Calculated properties

compound; space group; system; expt.; method; remark; result
iridium gallium oxide (IrGaO4); I41md; -; -; SevenNet-l3i5 (machine-learned potential); -; volume 10.7 Å³ per atom
antiperovskite Ca3AuN; -; -; -; SOGGA; without LO-TO splitting; highest zone-center phonon frequency 331 cm⁻¹
lutetium niobium nitride (Lu3NbN4); Cmmm; -; -; WC; -; density of states within about 0.2 eV of the Fermi level 0.251 states/eV per atom
cadmium aluminum telluride (Cd3Al2Te6); R3; -; -; HSE06; -; calculated smallest direct gap 2.132 eV
Mo2Rh3Ag3; Amm2; -; -; BLYP; -; density of states within about 0.2 eV of the Fermi level 0.963 states/eV per atom
ZnSe; P42/mnm; -; ZnSe (F-43m): volume = 22.55 Å³/atom (diffraction); r2SCAN; -; volume 23.9 Å³ per atom
Pb4SSe2Te; R3m; under 6 GPa; -; r2SCAN; -; volume 27.2 Å³ per atom
Fe3Zn intermetallic; Pm-3m; -; -; r2SCAN+SOC; -; calculated band gap 0.00 eV
Mg2Cd3SSe4; R3m; biaxial ε_∥ = +0.75%, (0001) plane; -; vdW-DF2; -; calculated band gap 0.65 eV
GeAs2Te4; R-3m; biaxial ε_∥ = +1.2%, (0001) plane; -; evGW0@r2SCAN; doubtful; calculated band gap 0.38 eV
2H-WSe2; -; biaxial ε_∥ = +2.25%, (0001) plane; unstrained WSe2 (P63/mmc): volume = 20.26 Å³/atom (diffraction); rev-vdW-DF2; -; volume 21.4 Å³ per atom
CoPtSi4; P4/mmm; -; -; RPA@r2SCAN; doubtful: the cell and its end members may not have kept one structure; energy of mixing from CoSi2 and PtSi2 in the Fm-3m structure -19.02 meV/atom
Mo2CP; P63/mmc; in the unit cell of V2CP; -; HSE06; -; calculated band gap 0.00 eV
TiPdZnAl intermetallic; F-43m; -; -; AM05; -; "density of states within about 0.2 eV of the Fermi level 0.537 states/eV per atom; mean Fermi velocity 3.829 10⁵ m/s"
MgZnGeSe2S2; C2; -; -; WC; -; calculated band gap 1.53 eV
YPt2Zn intermetallic; P4/mmm; -; -; PET-OMat-S (machine-learned potential); -; "elastic constant C44 27.36 GPa; Poisson's ratio (Hill average) 0.402; longitudinal speed of sound in a polycrystal 3.545 km/s; transverse speed of sound in a polycrystal 1.437 km/s; elastic Debye temperature 185.1 K"